compound  symmetry  system  method  remark  result  measured
hexagonal InGaO3  P63/mmc  -  DFT (LDA)  -  calculated lowest direct bandgap 2.041 eV  InGaO3 (β-Ga2O3 type, C2/m): band gap 3.3 eV (approximate)
Ba2VO4  No. 139  -  HSE03  -  bulk modulus 99 GPa  -
AuIn  P63/mmc  -  DFT (r2SCAN)  -  unit-cell parameter a 4.284 Å; lattice parameter c 5.634 Å; density 11.56 g/cm3; mean nearest-neighbour (NN) spacing 2.832 Å  -
CdIn2GeO6  No. 148  fixed CdIn2SnO6 cell  DFT (r2SCAN)  -  calculated energy gap 0.98 eV  -
RbKAs2F8  No. 5  -  SevenNet-l3i5 (machine-learned potential)  -  volume 19.3 Å^3/atom  -
Fr5CuO2Te  No. 123  -  DFT (r2SCAN)  -  density 6.133 g/cm3; mean nearest-neighbour (NN) spacing 2.757 Å; unit-cell parameter a 6.116 Å; lattice parameter c 9.687 Å; average Te-site bond length (12 nearest neighbors) 4.149 Å  -
Ti5W  No. 2  -  SevenNet-l3i5 (machine-learned potential)  -  formation energy -0.04 eV atom⁻¹  -
SrBiBS4  No. 12  -  r2SCAN+D3(BJ)  -  one-third of the trace of the high-frequency dielectric tensor 6.133; orientationally averaged refractive index in the long-wavelength limit 2.477  -
ZrNi2Si2  No. 139  -1.5% (110) biaxial strain  hybrid DFT (HSE06)  -  density of states within about 0.2 eV of the Fermi energy 0.351 states/eV per atom; strain energy E_s 6.089 meV per atom; mean in-plane normal stress in the tension-positive convention -4.898 GPa  -
A15 Nb3Ir  -  +1% (001) biaxial strain, out-of-plane dimension fixed  vdW-DF3-opt1  -  density of states within about 0.2 eV of the Fermi energy 0.703 states/eV per atom; strain energy E_s 5.237 meV per atom; mean in-plane normal stress in the tension-positive convention 5.463 GPa  -
K3EuBi2S6  C2/m  -  DFT (r2SCAN)  -  magnetic moment per atom 0.50 μB/atom  -
TaW2Ti  Imm2  -  DFT (r2SCAN)  -  min. optical phonon freq. at Γ (imag. as negative) 132.3 1/cm  -
ScAgO2  No. 194  at a pressure of 12 GPa  hybrid DFT (HSE06)  -  calculated lowest direct bandgap 4.095 eV  -
ZrTiPt2Si2  No. 115  -  sX-LDA  without LO-TO splitting  highest phonon wavenumber at q = 0 (without LO–TO splitting) 366 1/cm  -
Cd3ZnTe4  No. 25  -  PBEsol+U  -  calculated energy gap 0.81 eV  -
AgCuTlInSe4  I-4  -  DFT (PBEsol)  -  volume 26.2 Å^3/atom  -
SrRhAl6  No. 123  -  PET-MAD-S 1.6 (machine-learned potential)  -  c44 52.77 GPa; Poisson's ratio (Voigt–Reuss–Hill average) 0.238; isotropic aggregate V_P 6.146 km s⁻¹; transverse acoustic velocity v_T in polycrystalline form 3.602 km s⁻¹; θ_D from elastic constants 440.7 K  -
strontium pyroniobate  No. 12  -  DFT (r2SCAN)  -  formation energy -3.13 eV atom⁻¹  -
MgZn2O3  No. 119  -2% (001) biaxial strain  SCAN  -  calculated energy gap 1.87 eV  MgZn2O3 (alloy, P63mc): band gap 3.99 eV (film, optical transmission)
Sc3RuAg2  P4/mmm  -1% uniaxial strain along [001]  hybrid DFT (HSE06)  -  min. optical phonon freq. at Γ (imag. as negative) 78.14 1/cm  -
BaHBrCl  No. 6  -  DFT (r2SCAN)  -  formation energy -2.09 eV atom⁻¹  -
Pb3SnS4  No. 166  at a pressure of 6 GPa  SCAN  -  volume 23.7 Å^3/atom  -
Cd2Cu  No. 123  -  DFT (PBEsol)  -  density of states within about 0.2 eV of the Fermi energy 0.223 states/eV per atom; polarization-averaged intraband plasma energy 8.377 eV; basal-plane Drude plasma energy ħω_p 8.463 eV; Drude plasma energy ħω_p along the c axis 8.202 eV; orientationally averaged ρλ figure of merit 10.29 10⁻¹⁶ Ω m²; basal-plane ρλ 10.11 10⁻¹⁶ Ω m²  -
AuNi5Sn2  No. 139  -  DFT (PBEsol)  -  bulk modulus 181 GPa  -